{"formula": "HBO2", "sg": "P2_12_12_1, No. 19", "xc": "DFT (r2SCAN)", "formation energy [eV/atom]": -1.97, "measured": "HBO2 (phase not stated): formation enthalpy -794.25 kJ/mol (298.15 K)"}
{"formula": "NdFe2SiC", "sg": "Cmcm", "case": "no spin", "xc": "DFT (PBE)", "formation energy [eV/atom]": -0.42}
{"formula": "lithiated spinel LiMnO2", "xc": "r²SCAN+U", "formation energy [eV/atom]": -2.16, "measured": "formation enthalpy -836.3 kJ/mol"}
{"formula": "Ag3FeCl6", "sg": "C2/m, No. 12", "xc": "r²SCAN+rVV10", "formation energy [eV/atom]": -0.83}
{"formula": "RbAgTe", "sg": "P6_3/mmc, No. 194", "xc": "DFT (PBE)", "formation energy [eV/atom]": -0.66}
{"formula": "HoOI", "sg": "P4/nmm", "xc": "r²SCAN+rVV10", "formation energy [eV/atom]": -3.09}
{"formula": "Li2MoO4", "sg": "Fd-3m", "xc": "DFT (r2SCAN)", "formation energy [eV/atom]": -2.31, "measured": "Li2MoO4 (R-3): formation enthalpy -363.36 kcal/mol (298 K)"}
{"formula": "Ca2Ni3F12", "sg": "P1, No. 1", "xc": "r²SCAN+U", "formation energy [eV/atom]": -2.76}
{"formula": "Eu3In2P4", "sg": "Pnnm, No. 58", "xc": "r²SCAN+rVV10", "formation energy [eV/atom]": -1.06}
{"formula": "TiTa3Tc", "sg": "I4mm, No. 107", "xc": "r²SCAN+rVV10", "formation energy [eV/atom]": -0.19}
{"formula": "BaPoTeO6", "sg": "P-6c2, No. 188", "xc": "DFT (r2SCAN)", "formation energy [eV/atom]": -1.64}
{"formula": "NaMnTiI7", "sg": "Cmc2_1, No. 36", "xc": "DFT (PBE)", "formation energy [eV/atom]": -0.70}